LDA predicts that BeCd3TeSe3 [R3m, #160] has an average volume per atom of 25.3 Å3/atom.

PBEsol gives RuNi3Ge2Si2 [Amm2, #38] (-1% uniaxial strain along [010]) a density of states N(E) averaged over approximately E_F ± 0.2 eV of 0.212 states/eV per atom, a total energy per atom referenced to zero strain of 0.317 meV atom⁻¹ and a σ (uniaxial, tension positive) of -0.517 GPa.

optB88-vdW predicts that Sr2ScTaO6 [P4/mmm, #123] has a calculated min. direct gap of 1.478 eV.

PBEsol predicts that Hf2Mn3Fe [R-3m, #166] has an average volume per atom of 13.5 Å3/atom.

TPSS predicts that SnWS4 [P-4m2, #115] (remark: doubtful: it includes the strain energy of another functional's geometry) has an enthalpy of formation of -0.48 eV per atom.

r²SCAN predicts that Ga3Al2P3As2 [R3m] has a calculated energy gap of 1.61 eV.

r2SCAN-L predicts that Fe5Pt4Pd [Pmmm, #47] (at 12 GPa) has a density of states N(E) averaged over approximately E_F ± 0.2 eV of 0.557 states/eV per atom, a spin polarisation in the vicinity of the Fermi level of -41.38 % and a maximum atom-resolved spin moment of 2.889 Bohr magnetons.

PET-OMAD-S (machine-learned potential) predicts that B5PBi2Sb2 [I-4m2, #119] has a lowest optical phonon frequency at Γ (imaginary shown as negative) of 61.06 1/cm.

RPA@r2SCAN predicts that Ti3AsO2 [P-3m1, #164] has an enthalpy of formation of -1.80 eV per atom.

PBEsol predicts that Au3Ag7 [C2/m, #12] has a density of states N(E) averaged over approximately E_F ± 0.2 eV of 0.253 states/eV per atom, a G_Hill of 34.89 GPa, a modulus of elasticity (Hill average) of 96.39 GPa, a ν (Hill average) of 0.382, a v_L (polycrystal) of 3.691 km/s and a speed of sound (shear waves, polycrystal) of 1.616 km/s.

PBEsol predicts that CdZnGeSe4 [I-4] (-4.5% biaxial strain in the (001) plane, other dimensions held) (remark: doubtful) has a reciprocal of the direction-averaged inverse hole effective mass of 0.221 m₀.

r²SCAN gives Ga2O3 [Pnma] an average volume per atom of 11.6 Å3/atom. Measurements on Ga2O3 (C2/m) find a volume of 10.44 Å³/atom (273 K, diffraction).

MS-PBEl predicts that TiTaNiAl5 [P2, #3] (remark: doubtful: it includes the strain energy of another functional's geometry) has an enthalpy of formation of -0.30 eV per atom.

EAM (force field) gives PtNi15 [P-6m2] a stiffness matrix element C44 of 57.48 GPa, a ν (Hill average) of 0.312, a v_L (polycrystal) of 5.160 km/s, a speed of sound (shear waves, polycrystal) of 2.695 km/s and a Debye temperature from elastic constants of 403.1 K.

r²SCAN gives InGa6As5Bi2 [Imm2, #44] (+1.5% biaxial strain in the (001) plane) an average volume per atom of 26.4 Å3/atom.

r2SCAN+rVV10 gives Ta4ReTe10 [Cm, #8] (-2% biaxial strain in the (001) plane) a lattice constant a of 19.84 Å, a unit-cell parameter b of 3.581 Å, a lattice constant c of 11.17 Å, a ρ of 9.205 g/cc, an average nearest-neighbor distance ⟨d_NN⟩ of 2.745 Å and a minimum distance from Re to its nearest neighbors of 2.698 Å.

PBEsol gives AlB2-type YB2 a ρ of 5.173 g/cc, an average nearest-neighbor distance ⟨d_NN⟩ of 2.156 Å, a lattice constant a of 3.273 Å, a lattice constant c of 3.823 Å and an Y-site bond length averaged over the 12 nearest neighbours of 2.688 Å. As measured, it has a density of 5.05 g/cm³ (AlB2 type, calculated from lattice parameters) and a = 3.298, c = 3.843 Å (hexagonal).

r²SCAN gives Au5Zn3 [P4/mmm, #123] (at 20 GPa) a ρ of 16.95 g/cc, an average nearest-neighbor distance ⟨d_NN⟩ of 2.603 Å, a minimum distance from Au to its nearest neighbors of 2.593 Å and a ΔV/V_0 of -10.31 %.

optB88-vdW gives Sr2GeS3 [C2/c, #15] a reciprocal of the direction-averaged inverse hole effective mass of 1.332 m₀.

MS2 predicts that KCuSe [P63/mmc] has a calculated energy gap of 0.44 eV.

HSE06+D3(BJ) predicts that Hf4SnS7Se3 [P3m1, #156] has a calculated energy gap of 1.22 eV.

r²SCAN predicts that CsCaBi [P4/nmm, #129] (at 3 GPa) has a G_Hill of 7.16 GPa, a modulus of elasticity (Hill average) of 19.88 GPa, a stiffness matrix element C11 of 47.22 GPa, a stiffness matrix element C12 of 17.46 GPa and a stiffness matrix element C13 of 23.17 GPa.

HSE06 gives trirutile Ta2VO6 (remark: not the ground state) a calculated energy gap of 1.48 eV.

HSE12s gives GaAlAs2 [Pmc21] a calculated energy gap of 1.80 eV.

SevenNet-l3i5 (machine-learned potential) gives perovskite KNiF3 an average volume per atom of 13.5 Å3/atom.

SevenNet-0 (machine-learned potential) gives Ti5BSn3 [P63/mcm, #193] an enthalpy of formation of -0.56 eV per atom.

r2SCAN+rVV10 predicts that BaMg2Cu3 [P4/mmm] has a calculated energy gap of 0.00 eV.

r²SCAN gives Ti3Co5 [Cmmm, #65] (+1% uniaxial strain along [001], other dimensions held) a net magnetization of 0.26 Bohr magnetons per atom.

GAM predicts that BaVO2H [P4/mmm, #123] (remark: doubtful: it includes the strain energy of another functional's geometry) has an enthalpy of formation of -1.56 eV per atom.

PBEsol gives ZrTa5B6 [C2/m, #12] (-2% biaxial strain in the (001) plane) a density of states N(E) averaged over approximately E_F ± 0.4 eV of 0.205 states/eV per atom, a total energy per atom referenced to zero strain of 15.53 meV atom⁻¹ and a mean biaxial stress (tension positive) of -10.49 GPa.

HSE06 gives CdMnS2 [Cm, #8] (-1% biaxial strain in the (100) plane) a calculated energy gap of 2.72 eV. Measurements on unstrained Mn0.5Cd0.5S (alloy) find an optical gap of 2.24 eV (powder, direct-gap plot, (αhν)^2, diffuse reflectance Tauc plot).

rev-vdW-DF2 predicts that SnSbSe [Pnna, #52] (on the lattice of SnAsSe) (remark: doubtful) has a reciprocal of the direction-averaged inverse hole effective mass of 0.241 m₀.